DFT results

1. VPd3 in Pm-3m, +1.5% uniaxial strain along [001]: PET-OMat-S (machine-learned potential) volume 15 Å³ per atom [experiment: unstrained VPd3 (I4/mmm): volume = 14.34 Å³/atom (diffraction)]
2. MoZrSe3Te in Pm, no. 6: r²SCAN+rVV10 volume 24 Å³ per atom
3. MgMoF6 in P-31c, no. 163, +0.8% biaxial strain in the (0001) plane: CHGNet 0.3.0 (machine-learned potential) volume 14 Å³ per atom
4. Al2Te3 in Imm2, no. 44: PBEsol volume 31 Å³ per atom
5. RuPt in P4/mmm, no. 123: PBEsol volume 14 Å³ per atom
6. SnS2 in R-3m, at 3 GPa: SevenNet-l3i5+D3(BJ) (machine-learned potential) volume 21 Å³ per atom
7. NbRh2Al5 in Cm: r2SCAN volume 15 Å³ per atom
8. B1 HfN: MS-B86bl volume 12 Å³ per atom [experiment: volume = 11.53 Å³/atom (diffraction)]
9. Zr3Ir2RhGa3 in P-62m, no. 189: HSE06 volume 17 Å³ per atom
10. Cd2As3I in C2/c, no. 15, +2% biaxial strain in the (010) plane: PBEsol volume 27 Å³ per atom [experiment: unstrained Cd2As3I (C2/c): volume = 26.35 Å³/atom (diffraction)]
11. Ba2LuRuO6 in Fm-3m, started as Fm-3m: MACE-MPA-0 (machine-learned potential) volume 15 Å³ per atom [experiment: volume = 14.15 Å³/atom (diffraction)]
12. Ag3Cu5 in Cm, no. 8: HISS volume 14 Å³ per atom
13. Ca4ZnO5 in I4, no. 79, +0.5% biaxial strain in the (001) plane: r2SCAN volume 13 Å³ per atom
14. Ag2ZnSnSTe3 in Cm, no. 8, -1% biaxial strain in the (001) plane: r2SCAN volume 29 Å³ per atom
15. Hg2Mg3SSe4 in R3m: HSE06 volume 27 Å³ per atom
16. MgLi2SiS2Se2 in C2, no. 5: PET-MAD-S 1.6 (machine-learned potential) volume 22 Å³ per atom
17. ScTi2Cr3 in P4/mmm, no. 123: SevenNet-l3i5 (machine-learned potential) volume 15 Å³ per atom
18. Ca3LaRh4Sn8 in Cm, no. 8, at 3 GPa: HISS volume 21 Å³ per atom
19. Ag2Au in P-3m1, no. 164: r²SCAN-L volume 18 Å³ per atom
20. AlCu7 in P-6m2, no. 187: SevenNet-l3i5 (machine-learned potential) volume 12 Å³ per atom
21. Nb5V2 in I4/mmm, no. 139: PBEsol volume 16 Å³ per atom
22. CsAlSe2 in Immm, at 8 GPa: LDA volume 24 Å³ per atom
23. Fe4Mn3Ni in Pmmm, no. 47: PBEsol volume 11 Å³ per atom
24. TaCo in P2_1/m, no. 11: r2SCAN volume 14 Å³ per atom
25. TaTi2W3Al2 in C2, no. 5: PET-OMat-S (machine-learned potential) volume 16 Å³ per atom
26. Sc2In3AlN6 in P3m1, no. 156, +2.4% biaxial strain in the (0001) plane: HSE06 volume 12 Å³ per atom
27. LaTaO4 in P-4m2, no. 115: r2SCAN volume 13 Å³ per atom [experiment: LaTaO4 (Cmc21): volume = 13.63 Å³/atom (diffraction)]
28. CuBiTe2 in I-42d: SevenNet-0 (machine-learned potential) volume 34 Å³ per atom
29. LuCu6N8 in Fm-3m, no. 225: HSE06 volume 13 Å³ per atom
30. TiS in P-6m2, no. 187, +0.8% biaxial strain in the (11-20) plane: PBEsol volume 14 Å³ per atom [experiment: unstrained TiS (R-3m): volume = 14.86 Å³/atom (diffraction)]
31. Ag7Cu3 in C2/m, no. 12, at 8 GPa: MACE-MPA-0 (machine-learned potential) volume 15 Å³ per atom
32. Ni7Ge in P-6m2, no. 187, +3.6% biaxial strain in the (0001) plane: SevenNet-l3i5 (machine-learned potential) volume 12 Å³ per atom